LDA predicts that Hf4CoIr3Sb4 (P-43m) has a bulk modulus of 185 GPa.
LDA gives NiCoGeSi (Pmc21, No. 26) (uniaxial strain ∥ [100]: +3%, transverse dimensions constant) a density of states within about 0.2 eV of the Fermi level of 0.360 states/eV per atom.
CHGNet 0.3.0 (machine-learned potential) predicts that CrSi2-type TaGe2 (+2.25% equibiaxial strain in (0001), other strain components zero) has an energy relative to the unstrained cell of 15.45 meV/atom and a mean in-plane stress, positive in tension of 6.180 GPa.
Experiment gives ZrO2 (monoclinic, P21/c) a smallest direct gap of 5.3 eV (electron energy loss spectroscopy). PBE+rVV10L predicts that c-ZrO2 has a theoretical smallest direct gap of 3.726 eV.
AM05 gives Ta3HfC4 (Pm-3m, No. 221) a density of states within about 0.2 eV of the Fermi level of 0.273 states/eV per atom.
GGA-PBEsol predicts that GaAl2BN4 (P3m1) has a hole mass (harmonic mean over directions) of 0.662 m_e.
PBE+D3(BJ) gives W3MoS8 (Imm2) (-1% uniaxial strain along [100]) a lattice constant a of 3.121 Å, a lattice constant b of 24.26 Å, a lattice constant c of 5.472 Å, a density of 7.247 g/cm³, a mean distance to the nearest neighbour of 2.400 Å and a shortest distance from W to its first shell of neighbours of 2.400 Å.
GGA-PBEsol gives CuPb2N2 (I4/mmm, No. 139) a volume of 16.5 Å³/atom.
r²SCAN gives ZrHf3O8 (P-1, No. 2) (ordered, space group P-1, 41% unlike pairs) a theoretical band gap of 4.25 eV.
MACE-MPA-0+D3(BJ) (machine-learned potential) gives LuYLa2O6 (P3m1, No. 156) an energy of formation of -3.69 eV/atom.
PBE+D3(BJ) predicts that BiSbS2I2 (Pmn21, No. 31) has a volume of 29.4 Å³/atom.
GGA-PBEsol gives Co2RhRu (R-3m, No. 166) (remark: doubtful) a net moment of 0.65 μB/atom.
HSE06@PBE predicts that AlB7N8 (Pmm2, No. 25) (under an applied pressure of 1 GPa) has a theoretical band gap of 3.54 eV.
GGA-PBEsol gives Pb3Zr2SnO9 (P4mm) (remark: doubtful) a theoretical smallest direct gap of 2.574 eV.
GGA-PBE predicts that YLaO3 (P-3m1, No. 164) has a lattice constant a of 3.819 Å, a lattice constant c of 12.04 Å, a density of 6.023 g/cm³, a mean distance to the nearest neighbour of 2.367 Å, a shortest distance from La to its first shell of neighbours of 2.321 Å and a longest distance from La to its first shell of neighbours of 2.716 Å.
GGA-PBE predicts that Au2Fe4Ge2Si5 (C2/m, No. 12) has an energy of formation of -0.19 eV/atom.
GGA-PBE gives HfZrPb2O6 (R3m, No. 160) (remark: doubtful) a hole mass (harmonic mean over directions) of 0.930 m_e.
PET-OMat-S (machine-learned potential) predicts that ZnHgSe2 (R3m, No. 160) (-2% (0001) biaxial strain) has an energy relative to the unstrained cell of 6.018 meV/atom and a mean in-plane stress, positive in tension of -1.793 GPa.
RPBE predicts that NiCoTiSi6 (P3m1, No. 156) (under an applied pressure of 2.5 GPa) has a density of states within about 0.2 eV of the Fermi level of 0.256 states/eV per atom.
LDA predicts that Ba2TiRuO6 (P4/mmm) (+1.5% biaxial strain in the (100) plane) has a density of states within about 0.2 eV of the Fermi level of 0.411 states/eV per atom.
WC predicts that Zr3Si3N8 (Pm, No. 6) (lattice parameters set to Ge3Si3N8 values) (remark: doubtful) has a hole mass (harmonic mean over directions) of 0.759 m_e.
When unstrained Al2ZnSe4 (I-4) is measured, the volume is 23.58 Å³/atom (diffraction). r²SCAN gives defect chalcopyrite Al2ZnSe4 (-2% uniaxial deformation along [001]) a volume of 24.1 Å³/atom.
SCAN gives Re2S3Se (P3m1, No. 156) a density of states within about 0.2 eV of the Fermi level of 0.771 states/eV per atom and a largest spin moment on one atom of 0.000 μB.
Experiment gives Au (Fm-3m) a shear modulus of 27 GPa (polycrystal, pure, annealed), a Young's modulus of 80 GPa (fcc, 293 K), a C11 of 186 GPa (fcc, single crystal, 298 K) and a C12 of 157 GPa (single crystal, 298 K, adiabatic). GGA-PBE predicts that Au (Fm-3m) has a density of states within about 0.2 eV of the Fermi level of 0.281 states/eV per atom, a mean Fermi velocity of 13.48 10⁵ m/s, a shear modulus (Hill average) of 20.72 GPa, a Young's modulus (Hill average) of 59.35 GPa, an elastic constant C11 of 162.1 GPa and an elastic constant C12 of 138.5 GPa.